{"compound": "GeBi₂Te₄", "space_group": "R-3m, No. 166", "system": "-2% (0001) biaxial strain", "method": "rVV10", "remark": "without LO-TO splitting", "highest phonon wavenumber at q = 0 (without LO–TO splitting) [cm^-1]": 146, "measured": "unstrained GeBi2Te4 (R-3m): highest zone-centre phonon 152 cm⁻¹ (single crystal, 300 K, Raman scattering)"}
{"compound": "Hf₂CuZnSi₄", "space_group": "P-4m2, No. 115", "method": "GGA-PBEsol", "formation energy per atom [eV per atom]": -0.53}
{"compound": "AlTa₃Co₈", "space_group": "P3m1, No. 156", "method": "MACE-MPA-0 (machine-learned potential)", "remark": "without LO-TO splitting", "highest phonon wavenumber at q = 0 (without LO–TO splitting) [cm^-1]": 328}
{"compound": "lanthanum yttrium oxide", "space_group": "P3m1, No. 156", "system": "-0.5% (10-10) biaxial strain", "method": "SevenNet-l3i5+D3(BJ) (machine-learned potential)", "atomic volume [A^3/atom]": 14.9}